Computed values

half-Heusler TiIrSb
functional: DFT (r2SCAN)
calculated least direct gap: 1.94 eV
experiment: smallest direct gap 2.4 eV (powder, diffuse reflectance)

cubic Co₉Se₈ (space group Fm3̄m, no. 225)
functional: DFT (r2SCAN)
density: 6.82 g/cm³
energy above competing phases: 88 meV/atom
cohesive energy: 3.89 eV/atom
states at Fermi level: 0.53 per eV per atom

tetragonal rubidium tetrafluoroaurate (space group I4/mcm, no. 140)
functional: DFT (r2SCAN)
formation energy: -1.96 eV/atom

monoclinic MgMn₂N₂ (space group C2/m, no. 12)
functional: DFT (r2SCAN)
formation energy: -0.70 eV/atom

KB3O5 (space group P21/c)
functional: r2SCAN+rVV10
density: 2.59 g/cm³
cohesive energy: 6.38 eV/atom

Sn5N2Se10 (space group I-4)
functional: DFT (r2SCAN)
volume: 40.8 Å³/atom

monoclinic CsPSO₆ (space group P2₁, no. 4)
functional: hybrid DFT (HSE06)
calculated least direct gap: 7.06 eV

orthorhombic CaMn₄O₈ (space group Pmmn, no. 59)
functional: r2SCAN+U
density: 3.93 g/cm³
energy above competing phases: 92 meV/atom

Li5Ca3C6N3(CN2) (space group Cm)
functional: DFT (r2SCAN)
calculated band gap: 2.64 eV

MnCrO(AsO4) (space group C2/c)
functional: DFT (r2SCAN)
volume: 11.8 Å³/atom

fergusonite LuNbO4 (space group C2/c)
functional: DFT (r2SCAN)
bulk modulus: 162 GPa

Li3B13N14 (space group P21)
functional: r2SCANh
formation energy: -1.27 eV/atom

orthorhombic Hf₃P₂ (space group Pnma, no. 62)
functional: DFT (r2SCAN)
magnetic moment: 0.00 μB/atom

tetragonal In₂WO₄ (space group I4̄2d, no. 122)
functional: DFT-PBE
magnetic moment: 0.00 μB/atom

monoclinic NaRuO₂ (space group C2/m, no. 12)
functional: r2SCAN+rVV10
density: 6.09 g/cm³
energy above competing phases: 59 meV/atom
cohesive energy: 4.73 eV/atom
states at Fermi level: 0.11 per eV per atom

triclinic Hg₂PtI₆ (space group P1̄, no. 2), gap: HSE06, wavelength: 589, thickness: 500
functional: DFT (r2SCAN)
calculated Kane energy of the transition across the least direct gap: 0.27 eV

triclinic NiU₃O₁₀ (space group P1̄, no. 2)
functional: r2SCAN+U
volume: 14.4 Å³/atom

spinel magnesium scandium sulfide, ion: Mg, by: vacancy, directions: 1
functional: r2SCAN+rVV10 (on a learned potential's structures, which DFT didn't relax again where its forces were small, with any size correction from that potential's own relaxations)
migration barrier for Mg by vacancies along the easiest path: 0.47 eV

orthorhombic CuGeO3 (space group Pmma)
functional: DFT (r2SCAN)
volume: 12.2 Å³/atom
experiment: volume 11.98 Å³/atom (diffraction)

KAuO2 (space group Pmmm)
functional: hybrid DFT (HSE06)
formation energy: -0.72 eV/atom

YbNiSi (space group Pnma)
functional: DFT (r2SCAN)
volume: 16.3 Å³/atom

orthorhombic Sc₂ZnGa (space group Amm2, no. 38)
functional: DFT (r2SCAN)
magnetic moment: 0.21 μB/atom

monoclinic Rb₂KInF₆
functional: DFT (r2SCAN)
calculated band gap: 6.38 eV

NaAlCrF6 (space group Pc)
functional: PBE+U
remark: the magnetic order is undecided
magnetic moment: 0.44 μB/atom